{"compound": "NbP", "space_group": "I41md", "method": "DFT (PBE)", "Voigt–Reuss–Hill shear modulus [GPa]": 105.8, "E_VRH [GPa]": 267.4, "elastic constant C11 [GPa]": 330.3, "elastic constant C12 [GPa]": 142.0, "elastic constant C13 [GPa]": 128.6, "elastic constant C33 [GPa]": 255.8, "experiment": "C11 350 GPa (tetragonal non-centrosymmetric, single crystal, 77 K, ultrasound pulse-echo), C33 270 GPa (tetragonal non-centrosymmetric, single crystal, 77 K, ultrasound pulse-echo)"}
{"compound": "AlSc2In2N5", "space_group": "R3m", "method": "PET-OMAD-S+D3(BJ) (machine-learned potential)", "Voigt–Reuss–Hill shear modulus [GPa]": 118.3, "E_VRH [GPa]": 299.4, "elastic constant C11 [GPa]": 387.0, "elastic constant C12 [GPa]": 136.3, "elastic constant C13 [GPa]": 115.3, "elastic constant C33 [GPa]": 409.1}
{"compound": "CuPt-ordered AlGaAs2", "method": "DFT (PBEsol)", "Voigt–Reuss–Hill shear modulus [GPa]": 41.13, "E_VRH [GPa]": 103.4}
{"compound": "Hg6SSe3Te2", "space_group": "P3m1", "method": "Stillinger-Weber (force field)", "Voigt–Reuss–Hill shear modulus [GPa]": 16.68, "E_VRH [GPa]": 44.94, "elastic constant C11 [GPa]": 70.48, "elastic constant C12 [GPa]": 38.66, "elastic constant C13 [GPa]": 36.15, "elastic constant C33 [GPa]": 78.87}
{"compound": "Sn3Si5", "space_group": "Pm", "method": "SevenNet-l3i5 (machine-learned potential)", "Voigt–Reuss–Hill shear modulus [GPa]": 27.89, "E_VRH [GPa]": 71.55, "polycrystalline Poisson's ratio ν (Hill average)": 0.282, "estimated Vickers hardness (empirical correlation) [GPa]": 4.212, "longitudinal acoustic velocity (polycrystalline average) [km s⁻¹]": 4.805, "shear sound speed (polycrystalline) [km s⁻¹]": 2.645}
{"compound": "ScInN2", "space_group": "R-3m", "method": "WC", "Voigt–Reuss–Hill shear modulus [GPa]": 108.7, "E_VRH [GPa]": 273.7, "elastic constant C11 [GPa]": 375.8, "elastic constant C12 [GPa]": 106.8, "elastic constant C13 [GPa]": 96.90}
{"compound": "WMoCo6", "space_group": "P-6m2", "method": "PET-OMat-S (machine-learned potential)", "Voigt–Reuss–Hill shear modulus [GPa]": 132.0, "E_VRH [GPa]": 335.1, "elastic constant C11 [GPa]": 433.2, "elastic constant C12 [GPa]": 166.8, "elastic constant C13 [GPa]": 129.7, "elastic constant C33 [GPa]": 461.4}
{"compound": "Cs2IBr", "space_group": "P4/mmm", "method": "DFT (PBE)", "Voigt–Reuss–Hill shear modulus [GPa]": 5.62, "E_VRH [GPa]": 14.39, "elastic constant C11 [GPa]": 23.80, "elastic constant C12 [GPa]": 4.28, "elastic constant C13 [GPa]": 4.53}
{"compound": "Cu2InGaO4", "space_group": "P-3m1", "method": "SevenNet-l3i5 (machine-learned potential)", "Voigt–Reuss–Hill shear modulus [GPa]": 43.36, "E_VRH [GPa]": 117.9, "elastic constant C11 [GPa]": 176.1, "elastic constant C12 [GPa]": 89.28, "elastic constant C13 [GPa]": 106.0, "elastic constant C33 [GPa]": 396.4}
{"compound": "BiScSe2Te", "space_group": "R3m", "method": "PET-MAD-S 1.6+D3(BJ) (machine-learned potential)", "Voigt–Reuss–Hill shear modulus [GPa]": 26.00, "E_VRH [GPa]": 63.63, "elastic constant C11 [GPa]": 84.77, "elastic constant C12 [GPa]": 20.51, "elastic constant C13 [GPa]": 20.22, "elastic constant C33 [GPa]": 59.03}
{"compound": "NaLaHf2O6", "space_group": "Cmmm", "method": "DFT (PBE)", "Voigt–Reuss–Hill shear modulus [GPa]": 93.35, "E_VRH [GPa]": 231.9, "polycrystalline Poisson's ratio ν (Hill average)": 0.242, "longitudinal acoustic velocity (polycrystalline average) [km s⁻¹]": 6.064, "shear sound speed (polycrystalline) [km s⁻¹]": 3.537}
{"compound": "chalcopyrite magnesium silicon nitride", "method": "PW91", "Voigt–Reuss–Hill shear modulus [GPa]": 94.17, "E_VRH [GPa]": 238.0, "elastic constant C11 [GPa]": 299.5, "elastic constant C12 [GPa]": 89.29, "elastic constant C13 [GPa]": 143.7, "experiment": "MgSiN2 (Pna21): shear modulus 113 GPa (powder), Young's modulus 281 GPa (ceramic)"}
{"compound": "Mg2GeSiO6", "space_group": "R3", "method": "rigid-ion Morse (force field)", "Voigt–Reuss–Hill shear modulus [GPa]": 88.36, "E_VRH [GPa]": 230.2, "elastic constant C11 [GPa]": 382.3, "elastic constant C12 [GPa]": 158.6, "elastic constant C13 [GPa]": 88.75, "elastic constant C33 [GPa]": 327.3}
{"compound": "TaNbBi2", "space_group": "Cm", "method": "DFT (PBEsol)", "remark": "doubtful", "Voigt–Reuss–Hill shear modulus [GPa]": 52.38, "E_VRH [GPa]": 137.9, "polycrystalline Poisson's ratio ν (Hill average)": 0.316, "longitudinal acoustic velocity (polycrystalline average) [km s⁻¹]": 3.894, "shear sound speed (polycrystalline) [km s⁻¹]": 2.019, "Debye temperature derived from elastic moduli [K]": 238.8}
{"compound": "CrMoN2", "space_group": "P3m1", "method": "SevenNet-0 (machine-learned potential)", "Voigt–Reuss–Hill shear modulus [GPa]": 65.68, "E_VRH [GPa]": 184.1, "elastic constant C11 [GPa]": 389.3, "elastic constant C12 [GPa]": 236.9, "elastic constant C13 [GPa]": 234.8, "elastic constant C33 [GPa]": 685.3}
{"compound": "CdHgZnTe3", "space_group": "Cm", "method": "Stillinger-Weber (force field)", "Voigt–Reuss–Hill shear modulus [GPa]": 17.82, "E_VRH [GPa]": 47.30, "polycrystalline Poisson's ratio ν (Hill average)": 0.327, "longitudinal acoustic velocity (polycrystalline average) [km s⁻¹]": 3.239, "shear sound speed (polycrystalline) [km s⁻¹]": 1.643, "Debye temperature derived from elastic moduli [K]": 172.9}
{"compound": "AlGaBi2", "space_group": "P3m1", "method": "PET-OMat-S (machine-learned potential)", "Voigt–Reuss–Hill shear modulus [GPa]": 19.70, "E_VRH [GPa]": 49.94, "elastic constant C11 [GPa]": 63.57, "elastic constant C12 [GPa]": 24.48, "elastic constant C13 [GPa]": 17.62, "elastic constant C33 [GPa]": 75.25}
{"compound": "Nb6InGa", "space_group": "Pm-3", "method": "MACE-MPA-0 (machine-learned potential)", "Voigt–Reuss–Hill shear modulus [GPa]": 58.67, "E_VRH [GPa]": 150.6, "elastic constant C11 [GPa]": 204.5, "elastic constant C12 [GPa]": 71.51, "elastic constant C44 [GPa]": 53.98}
{"compound": "RhAgCu", "space_group": "P3m1", "method": "PET-OMat-S (machine-learned potential)", "Voigt–Reuss–Hill shear modulus [GPa]": 53.95, "E_VRH [GPa]": 144.2, "elastic constant C11 [GPa]": 249.4, "elastic constant C12 [GPa]": 112.8, "elastic constant C13 [GPa]": 91.40, "elastic constant C33 [GPa]": 235.8}
{"compound": "K2IBr", "space_group": "P4/mmm", "method": "SevenNet-0 (machine-learned potential)", "Voigt–Reuss–Hill shear modulus [GPa]": 5.23, "E_VRH [GPa]": 14.04, "elastic constant C11 [GPa]": 32.90, "elastic constant C12 [GPa]": 5.52, "elastic constant C13 [GPa]": 6.02, "elastic constant C33 [GPa]": 33.33}
{"compound": "BaSr2Zr3O9", "space_group": "P-3m1", "method": "rigid-ion Morse (force field)", "Voigt–Reuss–Hill shear modulus [GPa]": 101.5, "E_VRH [GPa]": 256.4, "elastic constant C11 [GPa]": 309.4, "elastic constant C12 [GPa]": 103.7, "elastic constant C13 [GPa]": 130.6, "elastic constant C33 [GPa]": 280.9}
{"compound": "GaY5N6", "space_group": "P-6m2", "method": "PET-OMat-S (machine-learned potential)", "Voigt–Reuss–Hill shear modulus [GPa]": 46.91, "E_VRH [GPa]": 125.3, "polycrystalline Poisson's ratio ν (Hill average)": 0.335}
{"compound": "PdNiSi4", "space_group": "R-3m", "method": "PET-OMat-S (machine-learned potential)", "remark": "doubtful: it relaxed to a cell whose proportions differ from the given one's by over 8%", "Voigt–Reuss–Hill shear modulus [GPa]": 32.08, "E_VRH [GPa]": 89.05, "elastic constant C11 [GPa]": 184.8, "elastic constant C12 [GPa]": 113.6, "elastic constant C13 [GPa]": 104.2, "elastic constant C33 [GPa]": 178.2}
{"compound": "hexagonal-diamond Ge", "space_group": "P63/mmc", "method": "PET-MAD-S 1.6 (machine-learned potential)", "Voigt–Reuss–Hill shear modulus [GPa]": 38.00, "E_VRH [GPa]": 94.03, "elastic constant C11 [GPa]": 114.7, "elastic constant C12 [GPa]": 38.61, "elastic constant C13 [GPa]": 22.78, "elastic constant C33 [GPa]": 139.3, "experiment": "Ge (Fd-3m): shear modulus 53 GPa, Young's modulus 130 GPa"}
{"compound": "La2ZnMo3O10", "space_group": "I-4m2", "method": "MACE-MPA-0 (machine-learned potential)", "Voigt–Reuss–Hill shear modulus [GPa]": 38.76, "E_VRH [GPa]": 103.3, "elastic constant C11 [GPa]": 229.0, "elastic constant C12 [GPa]": 79.01, "elastic constant C13 [GPa]": 72.39, "elastic constant C33 [GPa]": 102.1}
{"compound": "CdSe (cadmium(II) selenide)", "space_group": "P3_221", "method": "DFT-LDA", "Voigt–Reuss–Hill shear modulus [GPa]": 9.79, "E_VRH [GPa]": 26.64, "elastic constant C11 [GPa]": 49.50, "elastic constant C12 [GPa]": 11.91, "elastic constant C13 [GPa]": 23.14, "experiment": "CdSe (P63mc): shear modulus 15.3 GPa, Young's modulus 42 GPa"}
{"compound": "Ga2AlSbAs2", "space_group": "P3m1", "method": "PET-MAD-S 1.6 (machine-learned potential)", "Voigt–Reuss–Hill shear modulus [GPa]": 34.77, "E_VRH [GPa]": 86.96, "elastic constant C11 [GPa]": 107.8, "elastic constant C12 [GPa]": 33.91, "elastic constant C13 [GPa]": 29.03, "elastic constant C33 [GPa]": 123.5}
{"compound": "HfPtNi2Si4", "space_group": "Pm", "method": "PET-OMat-S (machine-learned potential)", "Voigt–Reuss–Hill shear modulus [GPa]": 42.08, "E_VRH [GPa]": 115.4, "polycrystalline Poisson's ratio ν (Hill average)": 0.372, "longitudinal acoustic velocity (polycrystalline average) [km s⁻¹]": 4.923, "shear sound speed (polycrystalline) [km s⁻¹]": 2.224, "Debye temperature derived from elastic moduli [K]": 304.6}
{"compound": "Pd3Ag3Sn2", "space_group": "Pmm2", "method": "MACE-MPA-0 (machine-learned potential)", "Voigt–Reuss–Hill shear modulus [GPa]": 21.13, "E_VRH [GPa]": 58.97}
{"compound": "Zn4S3Se", "space_group": "P3m1", "method": "DFT (PBEsol)", "Voigt–Reuss–Hill shear modulus [GPa]": 32.71, "E_VRH [GPa]": 85.86, "elastic constant C11 [GPa]": 123.7, "elastic constant C12 [GPa]": 58.82, "elastic constant C13 [GPa]": 45.49}
{"compound": "Bi2O3 (bismuth sesquioxide)", "space_group": "Fd-3m", "method": "DFT-LDA", "Voigt–Reuss–Hill shear modulus [GPa]": 21.78, "E_VRH [GPa]": 57.54, "elastic constant C11 [GPa]": 73.17, "elastic constant C12 [GPa]": 43.77, "elastic constant C44 [GPa]": 28.35, "experiment": "Bi2O3 (β (tetragonal)): Young's modulus 90 GPa (490 nm film on fused quartz, (021) oriented, nanoindentation)"}
{"compound": "delta-niobium(III) nitride", "method": "MACE-MPA-0 (machine-learned potential)", "Voigt–Reuss–Hill shear modulus [GPa]": 63.73, "E_VRH [GPa]": 179.8, "elastic constant C11 [GPa]": 635.3, "elastic constant C12 [GPa]": 184.8, "elastic constant C44 [GPa]": 17.09, "polycrystalline Poisson's ratio ν (Hill average)": 0.410, "experiment": "shear modulus 165 GPa (Voigt average of elastic constants measured by neutron scattering), Young's modulus 400 GPa (sound velocity), C11 608 GPa (295 K, neutron scattering), C12 134 GPa (295 K, neutron scattering), C44 117 GPa (295 K, neutron scattering), Poisson's ratio 0.26 (sound velocity)"}